Simulation summary

monoclinic Nb2Se3 [#11], +1.5% shear strain between [001] and [010] by HSE06 => calculated energy gap 0.00 eV; vs measured: unstrained Nb2Se3 (P21/m): band gap = 0 eV (a metal, no gap)
rhombohedral K3RbZnP2 [#160] by PBEsol => calculated energy gap 0.90 eV